First-principles data

A (11-20)-oriented surface of InGa4As4Sb (R3m) (8.3 Å film) was studied in HSEsol, where its calculated E_gap equals 1.45 eV.
A (0 1 0)-oriented surface of CoNiSi2 (Pmn21) (15.4 Å film) was studied in WC, where its calculated E_gap equals 0.00 eV.
Within HSE06@PBE, a sheet of BN (P-6m2) (2 layers) is found to have a calculated E_gap of 5.72 eV. Experimentally, BN (P-6m2) has an optical gap of 6.1 eV (film, 1 layer, 10 K, deep-UV reflectance and photoluminescence).
CoNi2Cu (Pmm2) was studied in GGA-PBEsol, where its calculated E_gap equals 0.00 eV.
A sheet of Al2Ga2Te2SeS was studied in GGA-PBEsol, where its calculated E_gap equals 1.54 eV.
Within WC, a sheet of ScAsSeTe2 is found to have a calculated E_gap of 0.58 eV.
Within PBE+D3(BJ), a nanosheet of CdSnS3 (R3m) (3 layers) is found to have a calculated E_gap of 0.00 eV.
Within r²SCAN+D3(BJ), a (11-20)-oriented surface of KYS2 (R-3m) (10.1 Å film) is found to have a calculated E_gap of 2.39 eV. Experiment gives KYS2 (R-3m) a band gap of 4.01 eV (doped, band edge in photoluminescence excitation).
Within GGA-PBE, the (110) surface of B2 ScAg (Pm-3m) (12.0 Å film) is found to have a calculated E_gap of 0.00 eV.
Within GGA-PBE, a (1 0 0)-oriented surface of Pb4SnS4Se (I4mm) (4.3 Å film) is found to have a calculated E_gap of 1.61 eV.
Zn4SSeTe2 (P3m1) was studied in HSE06@PBE, where its calculated E_gap equals 1.31 eV.
Mg3ZnGe4O12 (C2) was studied in HSE06@PBE, where its calculated E_gap equals 4.07 eV.
A (0 0 1)-oriented surface of marcasite iron ditelluride (Pnnm) (9.7 Å film) was studied in vdW-DF-cx (remark: doubtful), where its calculated E_gap equals 0.00 eV. In experiments on bulk FeTe2 (marcasite, Pnnm), the band gap is 0.92 eV (polycrystal, thermal gap, from data above 600 K).
Within AM05, the (100) surface of MgPbO2 (P4/nmm) (8.0 Å film) (remark: doubtful: the run may have ended in a false, metastable or unconverged electronic or spin state) is found to have a calculated E_gap of 1.67 eV.
YSc3AlN5 (Cm) was studied in GGA-PBEsol, where its calculated E_gap equals 0.18 eV.
NaLaZr2O6 (Imm2) was studied in HSE, where its calculated E_gap equals 5.38 eV.
Within GGA-PBE, a (1 0 0)-oriented surface of LaFePtSi2 (I-4m2) (8.2 Å film) (remark: doubtful) is found to have a calculated E_gap of 0.00 eV.
Within LDA, AsSbCl3I3 (P3) is found to have a calculated E_gap of 2.45 eV.
A sheet of TiSn2S6 (C2/m) (2 layers) was studied in r²SCAN+D3(BJ), where its calculated E_gap equals 0.85 eV.
Within r²SCAN, stannite copper cadmium germanium selenide is found to have a calculated E_gap of 0.15 eV. Measurements on it find a band gap of 1.2 eV (tetragonal stannite, single crystal, 300 K, optical absorption).
The (11-20) surface of Ga3Al2P5 (R3m) (7.8 Å film) was studied in HSE06+D3(BJ), where its calculated E_gap equals 2.04 eV.
Within rev-vdW-DF2, SnGeTeSe (Pm) is found to have a calculated E_gap of 0.33 eV.
A (11-20)-oriented surface of TiSiC2 (R3m) (9.6 Å film) was studied in HSE03, where its calculated E_gap equals 1.32 eV.
Within GGA-PBEsol, cubic BaTiO3 (Pm-3m) is found to have a calculated E_gap of 1.82 eV. In the lab, it shows a band gap of 3.41 eV (thermal gap from high-temperature equilibrium conductivity (above 600 C), conductivity minimum vs PO2).
Within LDA, a (0 0 1)-oriented surface of diiron silicide (I4/mmm) (8.8 Å film) is found to have a calculated E_gap of 0.00 eV.
A (0 0 1)-oriented surface of FeTi2S2Se2 (C2/m) (10.5 Å film) was studied in GGA-PBE (remark: doubtful), where its calculated E_gap equals 0.00 eV.
Within r²SCAN, a (11-20)-oriented surface of Al3PAs2 (P3m1) (5.9 Å film) is found to have a calculated E_gap of 0.54 eV.
Within GGA-PBEsol, scandium aluminate (C2/m) is found to have a calculated E_gap of 4.16 eV.
A nanosheet of Sn2SiGeSe8 was studied in HSE06@PBE, where its calculated E_gap equals 0.55 eV.
Within r²SCAN, LaSbTe (P4/nmm) is found to have a calculated E_gap of 0.00 eV.
Within GGA-PBE, Sc2CuAg (Fm-3m) is found to have a calculated E_gap of 0.00 eV.
SnSTe (F-43m) was studied in GGA-PBEsol, where its calculated E_gap equals 0.00 eV.